DFT results

At the HISS level, GaInP2 (P-4m2, tetragonal) (superlattice with 3/3 periodicity) shows a computed bandgap energy of 2.22 eV. In experiments on GaInP2 (alloy, F-43m), the band gap is 1.9 eV (295 K).